Simulation summary

Compound & Symmetry & System & Method & Remark & Result & observed \\
\hline
tetragonal BeAl$_2$Te$_4$ & I$\bar{4}$ & - & PBEsol & - & lowest Γ-point phonon frequency excluding acoustic modes (imaginary reported as negative) 69.01 cm^-1; ⟨ε$_∞$⟩ 8.427; isotropic average of the lattice thermal conductivity tensor at room temperature 6.867 W/mK; κ$_L$ perpendicular to c at room temperature 6.977 W/mK; phonon thermal conductivity along the c-axis at room temperature 6.646 W/mK; mean κ$_{lat}$ of the monoisotopic crystal at room temperature 7.316 W/mK & - \\
orthorhombic CaFeOS & Cmc2$_1$ & - & r2SCAN+rVV10 & - & atomic volume 17 A^3/atom & CaFeOS (P63mc): volume = 17.29 Å³/atom (293 K, diffraction) \\
CdP2 & Pna21 & +2.4% biaxial strain in the (001) plane, other dimensions held & HSE06 & - & average nearest-neighbour interatomic distance 2.333 angstrom; min. P–1NN distance 2.187 angstrom; maximum distance from P to its first-shell neighbors 2.225 angstrom & - \\
kesterite-type Ag2ZnGeS4 & - & - & PBEsol & without LO-TO splitting & maximum zone-center phonon frequency (no LO-TO splitting) 363 cm^-1 & - \\